CrHf2O6 (space group P-1) / r²SCAN+U / average volume per atom 10.6 Å³ per atom
Sc5SbSe4 (space group R-3m) / r²SCAN+rVV10 / average volume per atom 21.1 Å³ per atom
calcium hexafluoroplatinate (space group R-3) / optB86b-vdW / average volume per atom 14.3 Å³ per atom [experiment: volume = 14.64 Å³/atom (diffraction)]
Ti2VPd (space group P4/mmm) / PBEsol / average volume per atom 14.8 Å³ per atom
LaMgGa (space group P-62m) / r²SCAN+rVV10 / average volume per atom 25.3 Å³ per atom [experiment: volume = 25.56 Å³/atom (diffraction)]
Ag2CdSiSeS3 (space group Pc) / r²SCAN+rVV10 / average volume per atom 22.7 Å³ per atom
Ruddlesden–Popper Li2SrNb2O7 (space group Cmcm) / r2SCAN / average volume per atom 11.7 Å³ per atom [experiment: volume = 11.74 Å³/atom (diffraction)]
MgZr4N5 (space group R-3m) / r2SCAN / average volume per atom 11.8 Å³ per atom
CuCdGaS3 (space group C2221) / r²SCAN+rVV10 / average volume per atom 20.4 Å³ per atom
FeGa2Se4 (space group P-3m1) / r²SCAN+rVV10 / average volume per atom 23.2 Å³ per atom
Th2Cu7Al3 (space group P2/m) / r2SCAN / average volume per atom 16.1 Å³ per atom
PmSe (space group P6_3/mmc) / r²SCAN+rVV10 / average volume per atom 26.2 Å³ per atom
Mn3Fe3Si2B (space group P-62m) / r2SCAN / average volume per atom 11.2 Å³ per atom
galena (PbS) (space group Fm-3m) / r²SCAN+rVV10 / average volume per atom 26.2 Å³ per atom [experiment: volume = 25.91 Å³/atom (150 K, diffraction)]
TaNbO4 (space group I4_1/a) / HSE06 / average volume per atom 11.6 Å³ per atom
ZnAl2GeN4 (space group Pmn2_1) / HSE06 / average volume per atom 10.9 Å³ per atom
Cu2Mn3TiS8 (space group R-3m) / r2SCAN / average volume per atom 17.5 Å³ per atom
L10 NiPt / OFR2 / average volume per atom 12.9 Å³ per atom
Ca2IrO3 (space group Immm) / r2SCAN / average volume per atom 13.0 Å³ per atom
Th2SeI2 (space group R-3m) / rev-vdW-DF2 / average volume per atom 33.5 Å³ per atom
As2S5 (space group P21/c) / r²SCAN+rVV10 / average volume per atom 25.0 Å³ per atom
perovskite gadolinium chromite / r²SCAN+U / average volume per atom 11.2 Å³ per atom [experiment: volume = 11.13 Å³/atom (diffraction)]
YMn4In4Al4 (space group I4/mmm) / r2SCAN / average volume per atom 18.3 Å³ per atom
PmHg2Te (space group Cmcm) / r²SCAN+rVV10 / average volume per atom 26.9 Å³ per atom